Formula, Space group, Case, Method, Result, lab value
InPtCd, F-43m, -, r2SCAN, a-axis length 6.392 angstrom; ρ 10.74 g cm⁻³; mean nearest-neighbour (NN) spacing 2.768 angstrom; Cd–neighbour distance averaged over the 4 closest atoms 2.768 angstrom, -
GaTa3C, Cmcm, -, r2SCAN, a-axis length 3.228 angstrom; length of lattice vector b 10.80 angstrom; length of lattice vector c 8.361 angstrom; ρ 14.23 g cm⁻³; mean nearest-neighbour (NN) spacing 2.273 angstrom, -
CuBS2, I-42d, +1% uniaxial strain along [110], r2SCAN, a-axis length 5.013 angstrom; length of lattice vector c 8.994 angstrom; ρ 4.069 g cm⁻³; mean nearest-neighbour (NN) spacing 2.027 angstrom; shortest center-to-vertex distance in the S coordination polyhedron 1.948 angstrom; largest S–ligand distance in the first coordination shell 1.954 angstrom, "unstrained CuBS2 (I-42d): a = 5.044, c = 8.947 Å (powder X-ray diffraction)"
CoCu2Ba2O2S2, I4/mmm, at 6 GPa, PBEsol, a-axis length 3.795 angstrom; length of lattice vector c 19.23 angstrom; ρ 6.678 g cm⁻³; mean nearest-neighbour (NN) spacing 2.263 angstrom; shortest center-to-vertex distance in the O coordination polyhedron 1.898 angstrom; largest O–ligand distance in the first coordination shell 1.898 angstrom, "CoCu2Ba2O2S2 (I4/mmm) at ambient pressure: a = 4.064, c = 18.887 Å (298 K, time-of-flight neutron powder diffraction)"